Computed values

Ba5AgAu4 in P4/mmm | r2SCAN meta-GGA | abs. cross section per particle volume (small sphere in water, 400–700 nm) 32 μm²/μm³ | abs. cross section per particle volume (small sphere in water, 700–1350 nm) 16 μm²/μm³
BaCa₂Ga₂Al₃ in P6₃/mmc | r2SCAN meta-GGA | optical dielectric constant (real part, 633 nm) 1.9 | imaginary part of the dielectric constant at a wavelength of 633 nm 22
BiIrO₄ in C2/c | r2SCAN meta-GGA | intraband plasma frequency 0.76 eV | rms band velocity at the Fermi level 1.15 ×10⁵ m/s | ρ·λ 111 ×10⁻¹⁶ Ω m² | minimum plasma frequency 0.71 eV | maximum plasma frequency 0.82 eV | ρ × λ (best axis) 99.1 ×10⁻¹⁶ Ω m²
SiH₂Cl₆ in C2/c | r2SCAN+rVV10 | E above hull 8 meV per atom | atomization energy per atom 3.04 eV per atom | ρ 1.91 g/cm3
CrGa₂Al₈ in C2/m | r2SCAN meta-GGA | calculated bandgap 0.00 eV
SrCuSi₃ in I4mm | r2SCAN meta-GGA | intraband plasma frequency 5.34 eV | rms band velocity at the Fermi level 10.3 ×10⁵ m/s | ρ·λ 19.6 ×10⁻¹⁶ Ω m² | minimum plasma frequency 2.27 eV | maximum plasma frequency 6.34 eV | ρ × λ (best axis) 14.4 ×10⁻¹⁶ Ω m²
Ba₆AuN in P-31m | r2SCAN+rVV10 | electronic DOS at the Fermi energy 1.04 per eV per atom
Ti2VO6 in P42/mnm | r2SCAN+U | ρ 4.37 g/cm3
ScW2Al4 in I4/mmm | r2SCAN meta-GGA | Fermi-level DOS projected onto Sc 3d orbitals (per eV per Sc atom) 0.53 | Fermi-level DOS projected onto W 5d orbitals (per eV per W atom) 0.80 | Fermi-level DOS projected onto Al 3p orbitals (per eV per Al atom) 0.12
Mg4Pt2Zn in R-3m | r2SCAN meta-GGA | elastic constant C11 136 GPa | elastic constant C12 83.6 GPa | elastic constant C13 53.2 GPa | elastic constant C33 131 GPa | elastic constant C44 23.7 GPa | elastic constant C14 -11.7 GPa
La₃Au₂Zn in P4/mmm | r2SCAN meta-GGA | 3d orbital population per Zn atom (occupied states) 9.9 | occupied Zn 3d band centre relative to E_F -7.14 eV
CuAlCOCl₄ in P-1 | r2SCAN+rVV10 | volume 22.6 A^3/atom [lab value: volume = 24.41 Å³/atom (298 K, diffraction)]